crystal  space group  functional  remark  E_form [eV per atom]  measured
Bi4S3OCl4  P3m1, no. 156  r2SCAN+rVV10  -  -0.88  -
Hg3Cd2STe4  Cm, no. 8  SG4  -  -0.20  -
Mn2CaSb2  P2_1/m, no. 11  optB86b-vdW  doubtful: it includes the strain energy of another functional's geometry  -0.25  -
GaLaCa2N  P4/mmm, no. 123  PET-MAD-S 1.6 (machine-learned potential)  -  -0.89  -
InAg2Sm  I4/mmm, no. 139  r2SCAN  -  -0.32  -
Mg3CdCu2  P4/mmm  optB88-vdW  -  -0.13  -
PbSe  P6_3mc, no. 186  PET-OMat-S (machine-learned potential)  doubtful: it includes the strain energy of another functional's geometry  -0.37  PbSe (Fm-3m): formation enthalpy = -99.26 kJ/mol (powder, oxide-melt solution calorimetry)
TlInSe2  R3m, no. 160  PET-OMAD-S (machine-learned potential)  -  -0.37  -